Computed values

Within rev-vdW-DF2, triclinic ZrHfIBr3Cl2 in P1 is found to have a volume of 30.4 A^3/atom. A two-dimensional (2D) nanosheet of monoclinic Mo2TaS6 in Cm (2-layer stack) was studied in r²SCAN+D3(BJ), where its cleavage energy E_cl equals 0.51 J m-2. Within hybrid DFT (HSE06), La4Ti3O12 in R-3 is found to have a computed max. energy gap near E_F of 4.644 eV and a computed occupied-unoccupied gap of 4.644 eV. When it is measured, the band gap is 3.9 eV (powder, diffuse reflectance). orthorhombic Mn2Ca3O7 in Cmc2_1 was studied in PBEsol+DMFT (remark: not the ground state), where its long-time d-shell moment in the paramagnet (maximum over sites) equals 2.920 Bohr magnetons and its largest instantaneous d-shell magnetic moment equals 3.128 Bohr magnetons.